Calculated properties

CrMoTe4 in P-6m2, no. 187
functional: r2SCAN meta-GGA
density of states N(E) averaged over approximately EF ± 0.4 eV: 0.301 states/eV per atom
spin polarisation of the electronic states near the Fermi level: 50.91 %
maximum spin magnetic moment on a single atom: 2.877 Bohr magnetons

ordered Ge0.25Si0.75 in Pmm2, no. 25, V_Si[0] (site 3 of 3), biaxial ε∥ = +1% in (100) ({110} in cubic indices), 32 atoms/cell
functional: DFT (PBEsol)
mean radial displacement of the defect's first coordination shell (positive outward): -0.183 Å
maximum host-atom displacement Δr_max: 0.364 Å

diruthenium trioxide in C2/c, no. 15
functional: DFT (PBE)
lattice constant a: 8.343 Å
lattice parameter b: 5.298 Å
unit-cell edge length c: 5.443 Å
lattice parameter β (conventional cell): 118.0 deg

ordered NbAs0.5P0.5 in Imm2, no. 44, V_Nb[0] (next to 2 As and 4 P), 36-atom supercell, elemental reference states
functional: PET-OMat-S (machine-learned potential)
defect formation energy: 3.19 eV

caesium tin iodide in Pnma, no. 62
functional: revPBE
remark: doubtful: it includes the strain energy of another functional's geometry
formation energy per atom: -1.01 eV atom⁻¹

MnCsSb in P4/nmm, no. 129, V_Sb[0], 24-atom supercell, elemental reference states
functional: r2SCAN meta-GGA
remark: doubtful: it includes the strain energy of another functional's geometry
defect formation energy: 3.35 eV

Ge2SiC in P3m1, no. 156, (11-20) surface plane, film 5.3 angstroms in thickness
functional: DFT (PBEsol)
E_surf: 0.71 J/m^2

niobium(II) oxide, (110)-oriented slab, ~8 Å thick, outermost Nb replaced by W
functional: DFT (PBE)
WF: 4.42 eV

ordered Ba0.5Sr0.5FCl in Imma, no. 74, (110) surface plane, film 4.3 angstroms in thickness
functional: DFT (PBE)
average distance from each atom to its closest neighbor: 2.616 Å
height difference between the highest and lowest nuclei in the film: 3.251 Å
separation of the closest pair of atoms: 2.425 Å

CuAuSb in Pmm2, no. 25, (010) surface plane, film 14.7 angstroms in thickness
functional: PET-OMat-S (machine-learned potential)
E_surf: 0.59 J/m^2

clinoenstatite-type magnesium metagermanate, (001) surface plane, film 10.2 angstroms in thickness
functional: PBE+D3
ionization potential: 6.32 eV

ordered Ge0.625Si0.375 in Cm, no. 8, P_Si (site 5 of 6), dopant: P, 16.7%
functional: DFT (PBE)
lattice constant a: 26.97 Å
lattice parameter b: 4.055 Å
unit-cell edge length c: 6.821 Å
avg. dopant–NN distance (4 neighbors): 2.436 Å
relative variation of the volume per atom: 0.147 %

ordered Sn0.5Ge0.5Se2 in P2/m, no. 10, isolated sheet, 2-layer
functional: PBE+D3(BJ)
calculated VBM–CBM gap: 0.00 eV

indium monoarsenide, (110)-oriented slab, ~13 Å thick, outermost As replaced by N
functional: DFT (PBEsol)
WF: 4.53 eV

Fe2AsCl in P4mm, no. 99, S_Cl, dopant: S, 12.5%
functional: rev-vdW-DF2
density of states N(E) averaged over approximately EF ± 0.4 eV: 0.594 states/eV per atom
spin polarisation of the electronic states near the Fermi level: -0.84 %
total magnetization of the cell: 34.6 Bohr magnetons
maximum spin magnetic moment on a single atom: 2.271 Bohr magnetons

ordered Sc0.5In0.5N in I4_1/amd, no. 141, (001) surface plane, film 4.5 angstroms in thickness
functional: DFT-LDA
calculated VBM–CBM gap: 0.00 eV

AlGaNAs in P3m1, no. 156
functional: DFT-LDA
density of states N(E) averaged over approximately EF ± 0.4 eV: 0.104 states/eV per atom

yttrium monoantimonide in Immm, no. 71
functional: DFT (PBE)
lattice constant a: 4.387 Å
lattice parameter b: 4.389 Å
unit-cell edge length c: 6.204 Å
density: 5.858 g cm⁻³
average distance from each atom to its closest neighbor: 3.102 Å
mean nearest-neighbour (NN) distance of yttrium for a coordination number of 6: 3.102 Å
measured: YSb (Fm-3m): density = 5.97 g/cm³ (298 K)

Cu2Ni in Immm, no. 71, C_i[0], 27-atom supercell
functional: r²SCAN+rVV10
remark: doubtful
density of states N(E) averaged over approximately EF ± 0.4 eV: 0.674 states/eV per atom

Fe3Mn in P-6m2, no. 187, (11-20) surface plane, film 6.1 angstroms in thickness
functional: DFT-LDA
remark: doubtful
density of states N(E) averaged over approximately EF ± 0.2 eV: 2.021 states/eV per atom

B33 NiZr
functional: EAM (force field)
remark: doubtful: it relaxed to a cell whose proportions differ from the given one's by over 8%
cell volume per atom: 15.8 A^3/atom
measured: volume = 16.65 Å³/atom (diffraction)

ordered Zn0.5Cd0.5Se0.5S0.25Te0.25 in Pmm2, no. 25
functional: PBEsol+D3(BJ)
remark: doubtful: it includes the strain energy of another functional's geometry
formation energy per atom: -0.49 eV atom⁻¹

Ta4WTiC6 in C2/m
functional: SevenNet-0 (machine-learned potential)
bulk modulus K: 312 GPa

Bi2V3 in R-3m, no. 166
functional: rev-vdW-DF2
density of states N(E) averaged over approximately EF ± 0.4 eV: 0.942 states/eV per atom